Crystal, Space group, Case, experiment, Theory, Result
CsCuO2, Cmcm, temperature: 300, -, "Boltzmann equation in PET-MAD, on a structure that the potential relaxed and DFT didn't", "mean LTC at room temperature (phonon Boltzmann equation, machine-learned force field) 3.26 W m-1 K-1; largest eigenvalue of the κ_l tensor at room temperature (MLIP + BTE) 8.60 W m-1 K-1; smallest eigenvalue of κ_lat (ML potential, phonon BTE, T = 300 K) 0.53 W m-1 K-1; ratio of largest to smallest principal lattice thermal conductivity at room temperature from the phonon Boltzmann equation with a machine-learnt potential 16.07; average isotopically pure lattice thermal conductivity at room temperature (BTE, machine-learning potential) 3.37 W m-1 K-1; average phonon broadening relative to mode frequency at room temperature from the BTE with a machine-learning force field 6.84 %"
Lu2IBr5, Fdd2, temperature: 300, -, "Boltzmann equation in PET-MAD, on a structure that the potential relaxed and DFT didn't", "mean LTC at room temperature (phonon Boltzmann equation, machine-learned force field) 0.69 W m-1 K-1; largest eigenvalue of the κ_l tensor at room temperature (MLIP + BTE) 0.95 W m-1 K-1; smallest eigenvalue of κ_lat (ML potential, phonon BTE, T = 300 K) 0.41 W m-1 K-1; ratio of largest to smallest principal lattice thermal conductivity at room temperature from the phonon Boltzmann equation with a machine-learnt potential 2.31; average isotopically pure lattice thermal conductivity at room temperature (BTE, machine-learning potential) 0.69 W m-1 K-1; average phonon broadening relative to mode frequency at room temperature from the BTE with a machine-learning force field 2.77 %"
cadmium sulfide CdS, F-43m, "temperature: 300, grain: 50", "CdS (P63mc): thermal conductivity 20 W/(m K) (283 K, handbook value)", "Boltzmann equation in PET-MAD, on a structure that the potential relaxed and DFT didn't", "mean LTC at room temperature (phonon Boltzmann equation, machine-learned force field) 14.20 W m-1 K-1; largest eigenvalue of the κ_l tensor at room temperature (MLIP + BTE) 14.20 W m-1 K-1; smallest eigenvalue of κ_lat (ML potential, phonon BTE, T = 300 K) 14.20 W m-1 K-1; ratio of largest to smallest principal lattice thermal conductivity at room temperature from the phonon Boltzmann equation with a machine-learnt potential 1.00; average isotopically pure lattice thermal conductivity at room temperature (BTE, machine-learning potential) 14.92 W m-1 K-1; average phonon broadening relative to mode frequency at room temperature from the BTE with a machine-learning force field 1.02 %"
CuCdBeGaTe4, I-4, temperature: 300, -, "Boltzmann equation in PET-MAD, on a structure that the potential relaxed and DFT didn't", "mean LTC at room temperature (phonon Boltzmann equation, machine-learned force field) 7.33 W m-1 K-1; largest eigenvalue of the κ_l tensor at room temperature (MLIP + BTE) 7.62 W m-1 K-1; smallest eigenvalue of κ_lat (ML potential, phonon BTE, T = 300 K) 6.76 W m-1 K-1; ratio of largest to smallest principal lattice thermal conductivity at room temperature from the phonon Boltzmann equation with a machine-learnt potential 1.13; average isotopically pure lattice thermal conductivity at room temperature (BTE, machine-learning potential) 7.49 W m-1 K-1; average phonon broadening relative to mode frequency at room temperature from the BTE with a machine-learning force field 1.11 %"
PtSbAs, Pca21, temperature: 300, -, "Boltzmann equation in PET-MAD, on a structure that the potential relaxed and DFT didn't", "mean LTC at room temperature (phonon Boltzmann equation, machine-learned force field) 15.63 W m-1 K-1; largest eigenvalue of the κ_l tensor at room temperature (MLIP + BTE) 15.79 W m-1 K-1; smallest eigenvalue of κ_lat (ML potential, phonon BTE, T = 300 K) 15.35 W m-1 K-1; ratio of largest to smallest principal lattice thermal conductivity at room temperature from the phonon Boltzmann equation with a machine-learnt potential 1.03; average isotopically pure lattice thermal conductivity at room temperature (BTE, machine-learning potential) 15.75 W m-1 K-1; average phonon broadening relative to mode frequency at room temperature from the BTE with a machine-learning force field 0.33 %"
calcium platinum oxide Ca2PtO4, Pbam, temperature: 300, -, "Boltzmann equation in PET-MAD, on a structure that the potential relaxed and DFT didn't", "mean LTC at room temperature (phonon Boltzmann equation, machine-learned force field) 15.99 W m-1 K-1; largest eigenvalue of the κ_l tensor at room temperature (MLIP + BTE) 29.16 W m-1 K-1; smallest eigenvalue of κ_lat (ML potential, phonon BTE, T = 300 K) 7.77 W m-1 K-1; ratio of largest to smallest principal lattice thermal conductivity at room temperature from the phonon Boltzmann equation with a machine-learnt potential 3.75; average isotopically pure lattice thermal conductivity at room temperature (BTE, machine-learning potential) 16.16 W m-1 K-1; average phonon broadening relative to mode frequency at room temperature from the BTE with a machine-learning force field 1.22 %"
zinc beryllium telluride ZnBe2Te3, I-4m2, temperature: 300, -, "Boltzmann equation in PET-MAD, on a structure that the potential relaxed and DFT didn't", "mean LTC at room temperature (phonon Boltzmann equation, machine-learned force field) 23.49 W m-1 K-1; largest eigenvalue of the κ_l tensor at room temperature (MLIP + BTE) 26.21 W m-1 K-1; smallest eigenvalue of κ_lat (ML potential, phonon BTE, T = 300 K) 18.06 W m-1 K-1; ratio of largest to smallest principal lattice thermal conductivity at room temperature from the phonon Boltzmann equation with a machine-learnt potential 1.45; average isotopically pure lattice thermal conductivity at room temperature (BTE, machine-learning potential) 26.09 W m-1 K-1; average phonon broadening relative to mode frequency at room temperature from the BTE with a machine-learning force field 0.58 %"
Mg2SeS, R3m, temperature: 300, -, "Boltzmann equation in PET-MAD, on a structure that the potential relaxed and DFT didn't", "mean LTC at room temperature (phonon Boltzmann equation, machine-learned force field) 20.88 W m-1 K-1; largest eigenvalue of the κ_l tensor at room temperature (MLIP + BTE) 23.54 W m-1 K-1; smallest eigenvalue of κ_lat (ML potential, phonon BTE, T = 300 K) 15.58 W m-1 K-1; ratio of largest to smallest principal lattice thermal conductivity at room temperature from the phonon Boltzmann equation with a machine-learnt potential 1.51; average isotopically pure lattice thermal conductivity at room temperature (BTE, machine-learning potential) 22.48 W m-1 K-1; average phonon broadening relative to mode frequency at room temperature from the BTE with a machine-learning force field 0.65 %"
Mg2TeSe, P-4m2, temperature: 300, -, "Boltzmann equation in PET-MAD, on a structure that the potential relaxed and DFT didn't", "mean LTC at room temperature (phonon Boltzmann equation, machine-learned force field) 14.65 W m-1 K-1; largest eigenvalue of the κ_l tensor at room temperature (MLIP + BTE) 15.37 W m-1 K-1; smallest eigenvalue of κ_lat (ML potential, phonon BTE, T = 300 K) 13.23 W m-1 K-1; ratio of largest to smallest principal lattice thermal conductivity at room temperature from the phonon Boltzmann equation with a machine-learnt potential 1.16; average isotopically pure lattice thermal conductivity at room temperature (BTE, machine-learning potential) 15.66 W m-1 K-1; average phonon broadening relative to mode frequency at room temperature from the BTE with a machine-learning force field 0.61 %"
MgZnNI, Pbca, temperature: 300, -, "Boltzmann equation in PET-MAD, on a structure that the potential relaxed and DFT didn't", "mean LTC at room temperature (phonon Boltzmann equation, machine-learned force field) 1.44 W m-1 K-1; largest eigenvalue of the κ_l tensor at room temperature (MLIP + BTE) 1.74 W m-1 K-1; smallest eigenvalue of κ_lat (ML potential, phonon BTE, T = 300 K) 1.24 W m-1 K-1; ratio of largest to smallest principal lattice thermal conductivity at room temperature from the phonon Boltzmann equation with a machine-learnt potential 1.40; average isotopically pure lattice thermal conductivity at room temperature (BTE, machine-learning potential) 1.46 W m-1 K-1; average phonon broadening relative to mode frequency at room temperature from the BTE with a machine-learning force field 3.01 %"
GeSi2, Pmma, temperature: 300, -, "Boltzmann equation in PET-MAD, on a structure that the potential relaxed and DFT didn't", "mean LTC at room temperature (phonon Boltzmann equation, machine-learned force field) 42.86 W m-1 K-1; largest eigenvalue of the κ_l tensor at room temperature (MLIP + BTE) 53.65 W m-1 K-1; smallest eigenvalue of κ_lat (ML potential, phonon BTE, T = 300 K) 22.74 W m-1 K-1; ratio of largest to smallest principal lattice thermal conductivity at room temperature from the phonon Boltzmann equation with a machine-learnt potential 2.36; average isotopically pure lattice thermal conductivity at room temperature (BTE, machine-learning potential) 47.29 W m-1 K-1; average phonon broadening relative to mode frequency at room temperature from the BTE with a machine-learning force field 0.32 %"
CuBe2BS4, I-42m, temperature: 300, -, "Boltzmann equation in PET-MAD, on a structure that the potential relaxed and DFT didn't", "mean LTC at room temperature (phonon Boltzmann equation, machine-learned force field) 18.83 W m-1 K-1; largest eigenvalue of the κ_l tensor at room temperature (MLIP + BTE) 18.92 W m-1 K-1; smallest eigenvalue of κ_lat (ML potential, phonon BTE, T = 300 K) 18.66 W m-1 K-1; ratio of largest to smallest principal lattice thermal conductivity at room temperature from the phonon Boltzmann equation with a machine-learnt potential 1.01; average isotopically pure lattice thermal conductivity at room temperature (BTE, machine-learning potential) 19.22 W m-1 K-1; average phonon broadening relative to mode frequency at room temperature from the BTE with a machine-learning force field 0.88 %"
HfOS, P213, temperature: 300, -, "Boltzmann equation in PET-MAD, on a structure that the potential relaxed and DFT didn't", "mean LTC at room temperature (phonon Boltzmann equation, machine-learned force field) 8.83 W m-1 K-1; largest eigenvalue of the κ_l tensor at room temperature (MLIP + BTE) 8.83 W m-1 K-1; smallest eigenvalue of κ_lat (ML potential, phonon BTE, T = 300 K) 8.83 W m-1 K-1; ratio of largest to smallest principal lattice thermal conductivity at room temperature from the phonon Boltzmann equation with a machine-learnt potential 1.00; average isotopically pure lattice thermal conductivity at room temperature (BTE, machine-learning potential) 8.91 W m-1 K-1; average phonon broadening relative to mode frequency at room temperature from the BTE with a machine-learning force field 0.77 %"
cesium tantalum oxide CsTaO3, R-3, temperature: 300, -, "Boltzmann equation in PET-MAD, on a structure that the potential relaxed and DFT didn't", "mean LTC at room temperature (phonon Boltzmann equation, machine-learned force field) 2.45 W m-1 K-1; largest eigenvalue of the κ_l tensor at room temperature (MLIP + BTE) 3.17 W m-1 K-1; smallest eigenvalue of κ_lat (ML potential, phonon BTE, T = 300 K) 1.02 W m-1 K-1; ratio of largest to smallest principal lattice thermal conductivity at room temperature from the phonon Boltzmann equation with a machine-learnt potential 3.11; average isotopically pure lattice thermal conductivity at room temperature (BTE, machine-learning potential) 2.46 W m-1 K-1; average phonon broadening relative to mode frequency at room temperature from the BTE with a machine-learning force field 3.01 %"
BaMg2P2, P-3m1, "temperature: 300, grain: 50", -, "Boltzmann equation in PET-MAD, on a structure that the potential relaxed and DFT didn't", "mean LTC at room temperature (phonon Boltzmann equation, machine-learned force field) 6.24 W m-1 K-1; largest eigenvalue of the κ_l tensor at room temperature (MLIP + BTE) 6.73 W m-1 K-1; smallest eigenvalue of κ_lat (ML potential, phonon BTE, T = 300 K) 5.27 W m-1 K-1; ratio of largest to smallest principal lattice thermal conductivity at room temperature from the phonon Boltzmann equation with a machine-learnt potential 1.28; average isotopically pure lattice thermal conductivity at room temperature (BTE, machine-learning potential) 6.34 W m-1 K-1; average phonon broadening relative to mode frequency at room temperature from the BTE with a machine-learning force field 1.18 %"
magnesium platinum titanium oxide Mg2PtTiO6, R3, temperature: 300, -, "Boltzmann equation in PET-MAD, on a structure that the potential relaxed and DFT didn't", "mean LTC at room temperature (phonon Boltzmann equation, machine-learned force field) 9.55 W m-1 K-1; largest eigenvalue of the κ_l tensor at room temperature (MLIP + BTE) 9.87 W m-1 K-1; smallest eigenvalue of κ_lat (ML potential, phonon BTE, T = 300 K) 8.91 W m-1 K-1; ratio of largest to smallest principal lattice thermal conductivity at room temperature from the phonon Boltzmann equation with a machine-learnt potential 1.11; average isotopically pure lattice thermal conductivity at room temperature (BTE, machine-learning potential) 9.61 W m-1 K-1; average phonon broadening relative to mode frequency at room temperature from the BTE with a machine-learning force field 1.58 %"
TiGe2O6, P42/mnm, temperature: 300, -, "Boltzmann equation in PET-MAD, on a structure that the potential relaxed and DFT didn't", "mean LTC at room temperature (phonon Boltzmann equation, machine-learned force field) 19.82 W m-1 K-1; largest eigenvalue of the κ_l tensor at room temperature (MLIP + BTE) 23.85 W m-1 K-1; smallest eigenvalue of κ_lat (ML potential, phonon BTE, T = 300 K) 17.81 W m-1 K-1; ratio of largest to smallest principal lattice thermal conductivity at room temperature from the phonon Boltzmann equation with a machine-learnt potential 1.34; average isotopically pure lattice thermal conductivity at room temperature (BTE, machine-learning potential) 20.23 W m-1 K-1; average phonon broadening relative to mode frequency at room temperature from the BTE with a machine-learning force field 1.52 %"
MgHf3Pt3CuSn3Sb, R3m, temperature: 300, -, "Boltzmann equation in PET-MAD, on a structure that the potential relaxed and DFT didn't", "mean LTC at room temperature (phonon Boltzmann equation, machine-learned force field) 6.07 W m-1 K-1; largest eigenvalue of the κ_l tensor at room temperature (MLIP + BTE) 7.09 W m-1 K-1; smallest eigenvalue of κ_lat (ML potential, phonon BTE, T = 300 K) 4.03 W m-1 K-1; ratio of largest to smallest principal lattice thermal conductivity at room temperature from the phonon Boltzmann equation with a machine-learnt potential 1.76; average isotopically pure lattice thermal conductivity at room temperature (BTE, machine-learning potential) 6.12 W m-1 K-1; average phonon broadening relative to mode frequency at room temperature from the BTE with a machine-learning force field 0.75 %"
silver cadmium tin telluride Ag2CdSnTe4, Pc, temperature: 300, -, "Boltzmann equation in PET-MAD, on a structure that the potential relaxed and DFT didn't", "mean LTC at room temperature (phonon Boltzmann equation, machine-learned force field) 1.09 W m-1 K-1; largest eigenvalue of the κ_l tensor at room temperature (MLIP + BTE) 1.13 W m-1 K-1; smallest eigenvalue of κ_lat (ML potential, phonon BTE, T = 300 K) 1.05 W m-1 K-1; ratio of largest to smallest principal lattice thermal conductivity at room temperature from the phonon Boltzmann equation with a machine-learnt potential 1.07; average isotopically pure lattice thermal conductivity at room temperature (BTE, machine-learning potential) 1.09 W m-1 K-1; average phonon broadening relative to mode frequency at room temperature from the BTE with a machine-learning force field 5.77 %"
Cs3AsTe3, C2/c, temperature: 300, -, "Boltzmann equation in PET-MAD, on a structure that the potential relaxed and DFT didn't", "mean LTC at room temperature (phonon Boltzmann equation, machine-learned force field) 0.19 W m-1 K-1; largest eigenvalue of the κ_l tensor at room temperature (MLIP + BTE) 0.22 W m-1 K-1; smallest eigenvalue of κ_lat (ML potential, phonon BTE, T = 300 K) 0.16 W m-1 K-1; ratio of largest to smallest principal lattice thermal conductivity at room temperature from the phonon Boltzmann equation with a machine-learnt potential 1.31; average isotopically pure lattice thermal conductivity at room temperature (BTE, machine-learning potential) 0.19 W m-1 K-1; average phonon broadening relative to mode frequency at room temperature from the BTE with a machine-learning force field 7.22 %"
CuGa2PS2, I-4m2, temperature: 300, -, "Boltzmann equation in PET-MAD, on a structure that the potential relaxed and DFT didn't", "mean LTC at room temperature (phonon Boltzmann equation, machine-learned force field) 8.71 W m-1 K-1; largest eigenvalue of the κ_l tensor at room temperature (MLIP + BTE) 9.79 W m-1 K-1; smallest eigenvalue of κ_lat (ML potential, phonon BTE, T = 300 K) 6.56 W m-1 K-1; ratio of largest to smallest principal lattice thermal conductivity at room temperature from the phonon Boltzmann equation with a machine-learnt potential 1.49; average isotopically pure lattice thermal conductivity at room temperature (BTE, machine-learning potential) 8.79 W m-1 K-1; average phonon broadening relative to mode frequency at room temperature from the BTE with a machine-learning force field 2.13 %"
zinc oxide ZnO, P63mc, temperature: 300, "ZnO (hexagonal, P63mc): thermal conductivity 54 W/(m K) (300 K, mean over crystal axes)", "Boltzmann equation in PET-MAD, on a structure that the potential relaxed and DFT didn't", "mean LTC at room temperature (phonon Boltzmann equation, machine-learned force field) 41.36 W m-1 K-1; largest eigenvalue of the κ_l tensor at room temperature (MLIP + BTE) 42.81 W m-1 K-1; smallest eigenvalue of κ_lat (ML potential, phonon BTE, T = 300 K) 38.45 W m-1 K-1; ratio of largest to smallest principal lattice thermal conductivity at room temperature from the phonon Boltzmann equation with a machine-learnt potential 1.11; average isotopically pure lattice thermal conductivity at room temperature (BTE, machine-learning potential) 46.46 W m-1 K-1; average phonon broadening relative to mode frequency at room temperature from the BTE with a machine-learning force field 0.67 %"
magnesium vanadium oxide Mg2VO3, P-3m1, temperature: 300, -, "Boltzmann equation in PET-OMat, on a structure that the potential relaxed and DFT didn't", "mean LTC at room temperature (phonon Boltzmann equation, machine-learned force field) 20.78 W m-1 K-1; largest eigenvalue of the κ_l tensor at room temperature (MLIP + BTE) 22.27 W m-1 K-1; smallest eigenvalue of κ_lat (ML potential, phonon BTE, T = 300 K) 17.80 W m-1 K-1; ratio of largest to smallest principal lattice thermal conductivity at room temperature from the phonon Boltzmann equation with a machine-learnt potential 1.25; average isotopically pure lattice thermal conductivity at room temperature (BTE, machine-learning potential) 21.86 W m-1 K-1; average phonon broadening relative to mode frequency at room temperature from the BTE with a machine-learning force field 0.96 %"
cerium hafnium oxide CeHf2O6, C2/m, temperature: 300, -, "Boltzmann equation in PET-OMat, on a structure that the potential relaxed and DFT didn't", "mean LTC at room temperature (phonon Boltzmann equation, machine-learned force field) 5.21 W m-1 K-1; largest eigenvalue of the κ_l tensor at room temperature (MLIP + BTE) 6.58 W m-1 K-1; smallest eigenvalue of κ_lat (ML potential, phonon BTE, T = 300 K) 4.19 W m-1 K-1; ratio of largest to smallest principal lattice thermal conductivity at room temperature from the phonon Boltzmann equation with a machine-learnt potential 1.57; average isotopically pure lattice thermal conductivity at room temperature (BTE, machine-learning potential) 5.21 W m-1 K-1; average phonon broadening relative to mode frequency at room temperature from the BTE with a machine-learning force field 2.92 %"
NaGeB6, Cmce, temperature: 300, -, "Boltzmann equation in PET-MAD, on a structure that the potential relaxed and DFT didn't", "mean LTC at room temperature (phonon Boltzmann equation, machine-learned force field) 16.46 W m-1 K-1; average isotopically pure lattice thermal conductivity at room temperature (BTE, machine-learning potential) 18.22 W m-1 K-1; average phonon broadening relative to mode frequency at room temperature from the BTE with a machine-learning force field 2.01 %; relative coherence contribution to the lattice thermal conductivity at room temperature (BTE, machine-learned potential) 2.12 %; four-phonon scattering rate normalized to the total rate for heat-carrying phonons at room temperature (BTE with MLP force constants) 3.3 %; MLIP-BTE mean free path Λ_50 at 50% thermal conductivity accumulation at room temperature 180.4 nm"
Au3Ge2Si3P6, I-43m, temperature: 300, -, "Boltzmann equation in PET-MAD, on a structure that the potential relaxed and DFT didn't", "mean LTC at room temperature (phonon Boltzmann equation, machine-learned force field) 0.49 W m-1 K-1; largest eigenvalue of the κ_l tensor at room temperature (MLIP + BTE) 0.49 W m-1 K-1; smallest eigenvalue of κ_lat (ML potential, phonon BTE, T = 300 K) 0.49 W m-1 K-1; ratio of largest to smallest principal lattice thermal conductivity at room temperature from the phonon Boltzmann equation with a machine-learnt potential 1.00; average isotopically pure lattice thermal conductivity at room temperature (BTE, machine-learning potential) 0.50 W m-1 K-1; average phonon broadening relative to mode frequency at room temperature from the BTE with a machine-learning force field 5.90 %"
Y3O4I, Cmcm, temperature: 300, -, "Boltzmann equation in PET-MAD, on a structure that the potential relaxed and DFT didn't", "mean LTC at room temperature (phonon Boltzmann equation, machine-learned force field) 6.46 W m-1 K-1; largest eigenvalue of the κ_l tensor at room temperature (MLIP + BTE) 8.57 W m-1 K-1; smallest eigenvalue of κ_lat (ML potential, phonon BTE, T = 300 K) 4.50 W m-1 K-1; ratio of largest to smallest principal lattice thermal conductivity at room temperature from the phonon Boltzmann equation with a machine-learnt potential 1.90; average isotopically pure lattice thermal conductivity at room temperature (BTE, machine-learning potential) 6.47 W m-1 K-1; average phonon broadening relative to mode frequency at room temperature from the BTE with a machine-learning force field 1.46 %"
tantalum vanadium cobalt germanide TaVCo2Ge2, R3m, temperature: 300, -, "Boltzmann equation in PET-MAD, on a structure that the potential relaxed and DFT didn't", "mean LTC at room temperature (phonon Boltzmann equation, machine-learned force field) 13.68 W m-1 K-1; largest eigenvalue of the κ_l tensor at room temperature (MLIP + BTE) 15.51 W m-1 K-1; smallest eigenvalue of κ_lat (ML potential, phonon BTE, T = 300 K) 10.02 W m-1 K-1; ratio of largest to smallest principal lattice thermal conductivity at room temperature from the phonon Boltzmann equation with a machine-learnt potential 1.55; average isotopically pure lattice thermal conductivity at room temperature (BTE, machine-learning potential) 13.94 W m-1 K-1; average phonon broadening relative to mode frequency at room temperature from the BTE with a machine-learning force field 0.46 %"
zinc beryllium selenide ZnBe2Se3, I-4m2, "temperature: 300, grain: 20", -, "Boltzmann equation in PET-MAD, on a structure that the potential relaxed and DFT didn't", "mean LTC at room temperature (phonon Boltzmann equation, machine-learned force field) 26.60 W m-1 K-1; largest eigenvalue of the κ_l tensor at room temperature (MLIP + BTE) 31.11 W m-1 K-1; smallest eigenvalue of κ_lat (ML potential, phonon BTE, T = 300 K) 17.57 W m-1 K-1; ratio of largest to smallest principal lattice thermal conductivity at room temperature from the phonon Boltzmann equation with a machine-learnt potential 1.77; average isotopically pure lattice thermal conductivity at room temperature (BTE, machine-learning potential) 30.13 W m-1 K-1; average phonon broadening relative to mode frequency at room temperature from the BTE with a machine-learning force field 0.52 %"
Ag2CdGeSe4, I-4, temperature: 300, -, "Boltzmann equation in PET-MAD, on a structure that the potential relaxed and DFT didn't", "mean LTC at room temperature (phonon Boltzmann equation, machine-learned force field) 0.49 W m-1 K-1; largest eigenvalue of the κ_l tensor at room temperature (MLIP + BTE) 0.51 W m-1 K-1; smallest eigenvalue of κ_lat (ML potential, phonon BTE, T = 300 K) 0.46 W m-1 K-1; ratio of largest to smallest principal lattice thermal conductivity at room temperature from the phonon Boltzmann equation with a machine-learnt potential 1.10; average isotopically pure lattice thermal conductivity at room temperature (BTE, machine-learning potential) 0.50 W m-1 K-1; average phonon broadening relative to mode frequency at room temperature from the BTE with a machine-learning force field 7.68 %"
thallium fluoride TlF3, Pnma, temperature: 300, -, "Boltzmann equation in PET-MAD, on a structure that the potential relaxed and DFT didn't", "mean LTC at room temperature (phonon Boltzmann equation, machine-learned force field) 2.40 W m-1 K-1; largest eigenvalue of the κ_l tensor at room temperature (MLIP + BTE) 3.02 W m-1 K-1; smallest eigenvalue of κ_lat (ML potential, phonon BTE, T = 300 K) 2.09 W m-1 K-1; ratio of largest to smallest principal lattice thermal conductivity at room temperature from the phonon Boltzmann equation with a machine-learnt potential 1.44; average isotopically pure lattice thermal conductivity at room temperature (BTE, machine-learning potential) 2.40 W m-1 K-1; average phonon broadening relative to mode frequency at room temperature from the BTE with a machine-learning force field 5.21 %"
potassium lithium aluminum oxide K4LiAlO4, Pbca, temperature: 300, -, "Boltzmann equation in PET-MAD, on a structure that the potential relaxed and DFT didn't", "mean LTC at room temperature (phonon Boltzmann equation, machine-learned force field) 0.85 W m-1 K-1; largest eigenvalue of the κ_l tensor at room temperature (MLIP + BTE) 0.99 W m-1 K-1; smallest eigenvalue of κ_lat (ML potential, phonon BTE, T = 300 K) 0.75 W m-1 K-1; ratio of largest to smallest principal lattice thermal conductivity at room temperature from the phonon Boltzmann equation with a machine-learnt potential 1.32; average isotopically pure lattice thermal conductivity at room temperature (BTE, machine-learning potential) 0.85 W m-1 K-1; average phonon broadening relative to mode frequency at room temperature from the BTE with a machine-learning force field 7.20 %"